Calculated properties

formula	space group	system	theory	mean atomic volume [Å3/atom]	lab value
FeCoScGe2	#119	-	HSE06	14.6	-
SnAgLi2	#225	-	PBEsol	16.5	volume = 17.68 Å³/atom (diffraction)
Ti2Mg2SrO7	#44	P = 8 GPa	PBEsol	10.5	-
CsK2Cu3As2	R-3m	-	LDA	23.7	-
Si-III	-	+0.5% (111) biaxial strain	HSEsol	18.0	unstrained Si (Ia-3): volume = 18.26 Å³/atom (diffraction)
Pd2V3	#139	-	revTPSS	13.7	-
InAlS2	C2/m	-	HSE06	25.8	-
In2AuAsTe2	#119	-	HSE06	31.6	-
CdZn4S3Se2	#107	-	HSE06	19.7	-
Hg2Cd3Se2Te3	#160	-	MACE-MPA-0+D3(BJ) (machine-learned potential)	32.7	-
Mg2Si2P3Bi	#5	-	r2SCAN	23.3	-
HfRh2Pd	P4/mmm	-	HSE06	15.1	-
CaCu2GeSi	I4mm	-	BLYP	18.1	-
MoPt2-type Ni2V	-	-1.6% (010) biaxial strain	MACE-MPA-0 (machine-learned potential)	11.4	unstrained Ni2V (Immm): volume = 11.57 Å³/atom (diffraction)
Tl2SBr3Cl3	#42	-	PBEsol	26.6	-
NiCu3	#194	-	PET-OMat-S (machine-learned potential)	11.5	-